Computed values

Formula; Space group; Case; Theory; Result; measured
carbon tetrafluoride phase II; -; at p = 1.5 GPa; LDA; atomic volume 9.4 Å³ per atom; CF4 (C2/c) at ambient pressure: volume = 13.32 Å³/atom (diffraction)
Hf2S; P63/mmc; +0.75% shear strain between [0001] and [11-20]; HSE06; calculated band-gap energy 0.00 eV; -